* fcc In: DFT-r2SCAN volume 26.3 Å³ per atom [measured: In (I4/mmm): volume 26.14 Å³/atom (diffraction)]
* hexagonal ordered W0.5Mo0.5Se2 [P-6m2], biaxially strained by +1.5% in the (0001) plane: DFT (LDA) volume 19.8 Å³ per atom
* rhombohedral La2Zn17 [R-3m], uniaxial [1-100] strain of +2.25%, laterally clamped: DFT (LDA) density of states within about 0.4 eV of the Fermi level 0.268 states/eV per atom
* hexagonal CoSe [P6_3/mmc], under uniaxial strain of +1% in the [0001] direction: PBE+rVV10L (remark: doubtful) mean Fermi velocity 3.132 10⁵ m/s
* Hf3ZrO8 [Pmm2], at 6 GPa: MACE-MPA-0+D3(BJ) (machine-learned potential) lowest optical phonon at the zone centre (negative if imaginary) 87.82 cm⁻¹
* YPtSb [F-43m]: DFT (LDA) lowest optical phonon at the zone centre (negative if imaginary) 141.9 cm⁻¹
* triclinic AlCu [P-1]: DFT (LDA) (remark: doubtful: it includes the strain energy of another functional's geometry) formation energy -0.23 eV per atom [measured: AlCu (C2/m): formation enthalpy -9.5 kcal/mol (298 K)]
* orthorhombic Ag5CdSn2 [Pmm2]: PET-MAD-S 1.6 (machine-learned potential) shear modulus (Hill average) 19.23 GPa, Young's modulus (Hill average) 53.12 GPa
* orthorhombic Mo3NbS8 [Imm2], under uniaxial strain of -2.4% in the [100] direction: r²SCAN+rVV10 computed band gap 0.00 eV
* w-BN [P6_3mc], under uniaxial strain of +1.5% in the [0001] direction: DFT-r2SCAN energy relative to the unstrained cell 4.066 meV/atom, uniaxial stress, positive in tension 14.97 GPa
* hexagonal PZnZr [P-62m], under uniaxial strain of +2.4% in the [0001] direction: DFT-PBEsol volume 15.7 Å³ per atom
* tetragonal Co2Ge2Th [P4/nmm], FM ordering: DFT (LDA) volume 15.6 Å³ per atom
* orthorhombic ordered Ca0.5Sr0.5TiO3 [Amm2], biaxially strained by -2% in the (001) plane: DFT-PBE computed smallest direct gap 2.627 eV
* trigonal B3Ga2N6Y [P3m1]: PBE+D3(BJ) density 4.407 g/cm³, mean distance to the nearest neighbour 1.775 Å, lattice constant a 2.831 Å, lattice constant c 18.72 Å, mean distance from the Y site to its 3 nearest neighbours 2.095 Å
* orthorhombic La2MnSi2 [Pbam]: DFT-PBE lattice constant a 6.867 Å, lattice constant b 15.10 Å, lattice constant c 4.534 Å
* tetragonal ordered Zr0.5Ti0.5CoBi [P-4m2], constrained to the ZrTiCo2Sb2 lattice: DFT-r2SCAN (remark: doubtful) static dielectric constant 28.4